Calculated properties

compound & space group & system & experimental value & theory & remark & result \\
\hline
B2 HfIr & #221 & - & - & SevenNet-0 (machine-learned potential) & - & atomic volume 17.7 Å³ per atom \\
ZnZrN$_2$ & #46 & on the lattice of SnZrN2 & - & PBEsol & - & conduction-band effective mass 0.69 m₀ \\
Pd$_3$Cd$_3$P$_2$ & #6 & - & - & PBEsol & - & mean first-shell distance at the P site 2.775 angstrom \\
Hf2Cd & I4/mmm & - & - & PBE & - & atomic volume 22.0 Å³ per atom \\
Bi2STe2 & R3m & - & Bi2STe2 (tetradymite, R-3m): density = 7.3 g/cm³ & PBE+D3(BJ) & - & cell length a 4.259 angstrom; cell length c 29.06 angstrom; density ρ 7.693 g cm⁻³; nearest-neighbor distance averaged over all atoms 2.967 angstrom \\
Mo$_3$O$_5$Se$_4$ & #38 & - & - & r2SCAN & - & DOS within ~0.4 eV of E$_F$ 0.310 states/eV per atom \\
ordered Si$_{0.5}$Sn$_{0.5}$ & #194 & - & - & LAK & - & DOS within ~0.2 eV of E$_F$ 0.483 states/eV per atom; average Fermi velocity 9.863 10⁵ m/s \\
Ti$_2$RuIrO$_8$ & #35 & -2% uniaxial strain along [010] & - & SevenNet-0 (machine-learned potential) & - & atomic volume 10.9 Å³ per atom \\
ordered Cd$_{0.5}$Mg$_{0.5}$CS$_3$ & #148 & +0.5% biaxial strain in the (0001) plane & - & HSE06@PBE & - & theoretical direct gap E$_g$,dir 2.262 eV \\
ordered BiIn$_{0.5}$Ga$_{0.5}$O$_3$ & #187 & - & - & rSCAN & - & atomic volume 14.3 Å³ per atom \\
gamma-trisilicon tetranitride & - & +0.5% biaxial strain in the (001) plane & - & CHGNet 0.3.0 (machine-learned potential) & - & ΔE vs. the undeformed cell 0.384 meV per atom; average in-plane stress (tensile positive) 1.499 GPa \\
InGaAlSb$_3$ & #44 & - & - & PBEsol & - & cell length a 4.434 angstrom; unit cell dimension b 4.442 angstrom; cell length c 18.70 angstrom; density ρ 5.202 g cm⁻³; nearest-neighbor distance averaged over all atoms 2.690 angstrom; minimum first-shell distance around Ga 2.664 angstrom \\
HgBe$_3$S$_2$Se$_2$ & #25 & - & - & PET-MAD-S 1.6+D3(BJ) (machine-learned potential) & without LO-TO splitting & top zone-centre optical mode 609 cm-1 \\
InGaAl2Se6 & Cm & +2.4% biaxial strain in the (001) plane, other dimensions held & - & GLLB-SC & - & conduction-band effective mass 0.30 m₀ \\
Fe$_3$Co$_8$Pd & #10 & -2% biaxial strain in the (010) plane & - & PBEsol & - & cell length a 4.902 angstrom; unit cell dimension b 3.603 angstrom; cell length c 7.745 angstrom; density ρ 9.537 g cm⁻³; nearest-neighbor distance averaged over all atoms 2.396 angstrom; minimum first-shell distance around Pd 2.451 angstrom \\
CsLiSnN$_2$ & #115 & +1% biaxial strain in the (001) plane, other dimensions held & - & r2SCAN & - & conduction-band effective mass 0.23 m₀ \\
B$_6$N$_5$Sb & #155 & - & - & GFN1-xTB (tight binding) & doubtful: it relaxed to a cell whose proportions differ from the given one's by over 8% & theoretical direct gap E$_g$,dir 1.649 eV \\
ScGaAl$_2$O$_6$ & #146 & - & - & r2SCAN & doubtful & hole conductivity effective mass (directional harmonic mean) 1.163 m₀ \\
B20 manganese silicide & - & +1% biaxial strain in the (001) plane & unstrained MnSi (cubic B20, P213): ordered moment = 0.4 μB (for Mn, 0 K) & revTPSS & - & DOS within ~0.2 eV of E$_F$ 0.528 states/eV per atom; spin polarization ratio near the Fermi energy -71.62 %; maximum local spin moment 1.060 Bohr magnetons \\
CuAu-ordered Ga$_{0.5}$Al$_{0.5}$N & #115 & - & - & PBEsol & - & theoretical direct gap E$_g$,dir 2.799 eV \\
hafnium disulphide (HfS$_2$) & #14 & - & - & PBEsol & - & theoretical direct gap E$_g$,dir 1.118 eV \\
ordered CuAl$_{0.5}$Ga$_{0.5}$S$_2$ & #82 & - & - & PBE & doubtful & static ε$_r$ 9.9 \\
L12 Co$_3$Pt & - & - & - & PBEsol & - & DOS within ~0.2 eV of E$_F$ 1.215 states/eV per atom; average Fermi velocity 3.291 10⁵ m/s; spin polarization ratio near the Fermi energy -63.86 %; G$_H$ 112.7 GPa; modulus of elasticity (Hill average) 291.7 GPa; elastic stiffness c11 321.7 GPa \\
CuMnTaO$_4$ & #95 & - & - & PBE+U & - & net magnetization 0.00 Bohr magnetons per atom \\
GaBAsSb & #160 & - & - & PET-OMat-S (machine-learned potential) & - & elastic stiffness c44 42.04 GPa \\
niobia (Nb$_2$O$_5$) & #59 & -1.2% biaxial strain in the (001) plane & unstrained Nb2O5 (C2/c): volume = 11.91 Å³/atom (diffraction) & PBE & - & atomic volume 14.1 Å³ per atom \\
In2PAs & Pca21 & - & - & PBE & - & heat of formation -0.11 eV atom⁻¹ \\
Mn2Co3Pd3 & P-4m2 & on the lattice of Mn2Co3Ni3 & - & PBE & - & DOS within ~0.2 eV of E$_F$ 1.187 states/eV per atom; spin polarization ratio near the Fermi energy 26.79 %; maximum local spin moment 3.132 Bohr magnetons \\
NiSi2 & Fm-3m & - & - & AM05 & without LO-TO splitting & top zone-centre optical mode 344 cm-1 \\
AlB2-type zirconium boride & - & +3.6% uniaxial strain along [11-20] & - & PBEsol & - & lowest Γ-point phonon frequency excluding acoustic modes (imaginary reported as negative) 438.6 cm-1 \\
Li$_2$BiNbO$_6$ & #148 & +0.5% biaxial strain in the (0001) plane & - & PBE & - & cell length a 5.292 angstrom; cell length c 14.40 angstrom; density ρ 5.872 g cm⁻³; nearest-neighbor distance averaged over all atoms 1.995 angstrom; minimum first-shell distance around Bi 2.139 angstrom; longest Bi–X distance (X = first-shell neighbor) 2.139 angstrom \\
ordered Ge$_{0.5}$Si$_{0.5}$O$_2$ & #5 & - & - & rigid-ion Morse (force field) & - & atomic volume 17.6 Å³ per atom \\